| compound | space group | theory | result | experimental value |
|---|---|---|---|---|
| MgAgSb (magnesium silver antimonide) | #216 | linear response in PBEsol | λep 0.20 | - |
| m-zirconia | - | r²SCAN+rVV10 | total (electronic + ionic) dielectric constant 19.8 | static permittivity 25 (monoclinic) |
| LiBeBN2 | #25 | r²SCAN | density 1.86 g/cm3; crystal binding energy relative to isolated atoms 5.23 eV/atom | - |
| NiFeF6 | P-1 | r²SCAN+U | G 42 GPa; modulus of elasticity 93 GPa | - |
| Y2SbI2 | #164 | r²SCAN+rVV10 | plasma energy (minimum over polarisation directions) 0.68 eV; solar absorption efficiency of a flat surface 66 %; negative of the ratio of the real to the imaginary part of the permittivity at 633 nm 0.00; reflectivity R(λ = 633 nm) 26 % | - |
| CaMg2Ag | #63 | r²SCAN | V/N 24.7 Å³/atom | - |
| Nb3O2Cl5 | #58 | r²SCAN+rVV10 | V/N 19.6 Å³/atom | volume 19.56 Å³/atom (diffraction) |
| MoTe4Br | #2 | r²SCAN, averaged at 300 K | ⟨mh*⟩ 0.96 m_0 | - |